Simulation summary

formula & symmetry & method & formation energy [eV/atom] & experiment \\
\hline
Sb2SiS6 & Pnn2 & r2SCAN+rVV10 & -0.39 & - \\
V2ZnSn2 & Pcc2 & DFT-r2SCAN & -0.04 & - \\
LiAgSn2F10·2H2O & P1 & DFT-r2SCAN & -2.12 & - \\
B20 NiSi & - & DFT-r2SCAN & -0.37 & NiSi (Pnma): formation enthalpy -86.3 kJ/mol \\
LaV3O6 & C2/m & DFT-HSE06 & -2.97 & - \\
Sn2GeO6 & P212121 & r2SCAN+rVV10 & -1.92 & - \\
CrTiF8 & P21/c & r2SCAN+U+rVV10 & -3.09 & - \\
Zn2InAsN4 & I-42m & DFT-r2SCAN & -0.11 & - \\